Calculated properties

yttrium tantalate in P21, no. 4; LDA (remark: doubtful: it includes the strain energy of another functional's geometry); formation energy -3.60 eV per atom; vs lab value: YTaO4 (M' monoclinic, P2/c): formation enthalpy = -2067 kJ/mol (powder, 298 K, oxide melt solution calorimetry with literature oxide enthalpies)